formula	symmetry	case	method	calculated energy band gap [eV]	experiment
monoclinic BeMg₃TeS₃	Cm, #8	-	v2-sregTM	1.85	-
rhombohedral ordered In₀.₈₇₅Al₀.₁₂₅P	R3m, #160	-	PBE0-1/3	2.72	-
rhombohedral ordered In₀.₂Sc₀.₂Al₀.₆N	R3m, #160	uniaxial ε_[0001] = +2.4%, ε⊥ = 0	HSE12	2.93	-
rhombohedral BS (boron monosulfide)	R3m, #160	-	DD-r2SCANH	3.28	BS (rhombohedral (r-BS), R-3m): optical gap 3.1 eV (powder, absorption onset at 400 nm, p-type, UV-vis absorption)
ZrIrSb	F-43m	on the lattice of ZrIrBi	MN15-L	1.44	unstrained ZrIrSb (F-43m): optical gap 1.9 eV (diffuse reflectance)
tetragonal Y₂ZrN₃	I4/mmm, #139	-	HISS	0.00	-
monoclinic ordered K₀.₅Rb₀.₅AlSe₂	Pm, #6	at the lattice parameters of KRbAl₂S₄	GW (G0W0 from HSE06)	4.66	-
WMoRu	P4/nmm	-	rev-vdW-DF2	0.00	-
cubic TaRe	Pm-3m, #221	at the lattice parameters of TaMn	MS2	0.00	-
tetragonal Cs₂BiOF₅	I4mm, #107	at the lattice parameters of Cs₂SbOF₅	evGW0@r2SCAN	5.53	-
trigonal ZnSiN₂ (zinc silicon nitride)	P3m1, #156	12 GPa	r2SCAN0	3.40	-
tetragonal MoPd₂	I4/mmm, #139	-	HSE06	0.00	-